DFT results

Q: What does r2SCAN+rVV10 give for Ca2VWO6 (calcium vanadium tungsten oxide) (P21/c)?
A: The density ρ is 5.97 g/cc, the E_hull (compound itself excluded from the hull) is -21 meV/atom and the crystal binding energy relative to isolated atoms is 6.44 eV per atom.

Q: What does r2SCAN+rVV10 give for Rb2Pt intermetallic (P63/mmc)?
A: The average volume per atom is 32.2 A^3/atom.

Task: estimate the DFT-r2SCAN result for AgCo3CrSe5 (R3m).
Answer: density ρ 5.71 g/cc and crystal binding energy relative to isolated atoms 3.71 eV per atom

Q: What does DFT-r2SCAN give for LiMgAlH6 (lithium magnesium aluminum hydride) (P-421m)?
A: The density ρ is 1.31 g/cc and the crystal binding energy relative to isolated atoms is 2.55 eV per atom.

Q: What does DFT-HSE06 give for Na6BiH2Br (P4/mmm)?
A: The calculated bandgap energy is 0.80 eV.

Q: What does DFT-HSE06 give for VO (Pmmn)?
A: The largest site-resolved magnetic moment is 2.16 μ_B, the Js is 0.00 T and the lowest energy among non-FM spin configurations, referenced to FM is -358 meV per magnetic atom.

Task: estimate the DFT-r2SCAN result for La2C2Sb (C2/m).
Answer: formation enthalpy -0.74 eV per atom

Q: What does r2SCAN+rVV10 give for LaHBr (R-3m)?
A: The formation enthalpy is -1.46 eV per atom.

Task: estimate the DFT-HSE06 result for CaPbF6 (Fm-3m).
Answer: calculated smallest direct band-gap energy Eg,dir 5.99 eV

Q: What does r2SCANh give for CsLiS (P4/nmm)?
A: The calculated bandgap energy is 3.54 eV.

Q: What does DFT-r2SCAN give for Ta2W intermetallic (I4/mmm) (non-spin-polarized)?
A: The formation enthalpy is -0.08 eV per atom.

Q: What does r2SCAN+U+rVV10 give for Be3Mn2O5 (beryllium manganese oxide) (Cmc21)?
A: The largest site-resolved magnetic moment is 4.00 μ_B, the Js is 0.00 T and the lowest energy among non-FM spin configurations, referenced to FM is -89 meV per magnetic atom.

Q: What does DFT-HSE06 give for RbMgIBr2 (P4/mbm)?
A: The calculated bandgap energy is 3.65 eV.

Q: What does DFT-HSE06 give for diantimony trioxide (Cmc21)?
A: The calculated bandgap energy is 3.85 eV.
Experiment gives Sb2O3 (phase not stated) a band gap of 4.2 eV.

Q: What does DFT-r2SCAN give for KGaCr2O8 (potassium gallium chromium oxide) (C2/m)?
A: The density ρ is 3.19 g/cc, the E_hull (compound itself excluded from the hull) is -33 meV/atom and the crystal binding energy relative to isolated atoms is 4.75 eV per atom.

Q: What does DFT-r2SCAN give for Li4Sr3Mn2N6 (lithium strontium manganese nitride) (C2/m)?
A: The largest site-resolved magnetic moment is 1.51 μ_B, the Js is 0.00 T and the lowest energy among non-FM spin configurations, referenced to FM is -17 meV per magnetic atom.

Q: What does DFT-r2SCAN give for mercury(II) orthoborate (R-3c)?
A: The net magnetization is 0.00 μB per atom.

Task: estimate the DFT-r2SCAN result for ScTi3B5O (Cmcm).
Answer: density ρ 4.55 g/cc, E_hull (compound itself excluded from the hull) 19 meV/atom, crystal binding energy relative to isolated atoms 6.66 eV per atom and D(EF) 0.37 per eV per atom

Task: estimate the DFT-r2SCAN result for MgPd2Ag intermetallic (I4/mmm).
Answer: bulk modulus B 123 GPa

Q: What does optB86b-vdW give for ZrSiS4 (I-42m)?
A: The average volume per atom is 23.8 A^3/atom.

Task: estimate the DFT-r2SCAN result for Eu2(CO3)F2 (Fmm2).
Answer: average volume per atom 13.8 A^3/atom

Q: What does DFT-r2SCAN give for AgNi3O2F6 (P-3m1) (remark: the magnetic order is undecided)?
A: The largest site-resolved magnetic moment is 1.05 μ_B, the Js is 0.08 T, the absolute value of the spin polarization at EF is 47 % and the lowest energy among non-FM spin configurations, referenced to FM is -4 meV per magnetic atom.

Q: What does DFT-r2SCAN give for nickel(II) niobate (P42/mnm)?
A: The density ρ is 5.58 g/cc and the crystal binding energy relative to isolated atoms is 6.36 eV per atom.

Q: What does r2SCAN+rVV10 give for RbNiO2 (Pmmn) (remark: the magnetic order is undecided)?
A: The net magnetization is 0.00 μB per atom.

Task: estimate the DFT-r2SCAN result for α-thorium disilicide.
Answer: average volume per atom 20.5 A^3/atom
As measured, it has a volume of 20.35 Å³/atom (diffraction).

Task: estimate the PBEsol, fully quasi-harmonic result for Ca3WO6 (R-3).
Answer: fully quasi-harmonic average linear thermal expansivity at 300 K using the PBEsol functional 9.0 ppm/°C

Task: estimate the DFT (HSE06) result for CuCr2O4 (I41/amd) (start: HSE06).
Answer: Eg (HSE06 starting point for G₀W₀) 2.10 eV

Task: estimate the DFT-r2SCAN result for BaPd2AuSb (P4/nmm).
Answer: average volume per atom 24.0 A^3/atom

Q: What does DFT-PBE give for Cr3VO6 (chromium vanadium oxide) (R3)?
A: The average volume per atom is 9.8 A^3/atom.

Q: What does DFT-PBE give for Pt5Ga3 intermetallic (Cmmm)?
A: The net magnetization is 0.00 μB per atom.

Task: estimate the r2SCAN+U result for Co5O8 (cobalt oxide) (C2).
Answer: calculated smallest direct band-gap energy Eg,dir 1.29 eV

Q: What does DFT-r2SCAN give for CaAgBi intermetallic (P63mc)?
A: The density ρ is 7.43 g/cc, the E_hull (compound itself excluded from the hull) is -26 meV/atom and the crystal binding energy relative to isolated atoms is 3.06 eV per atom.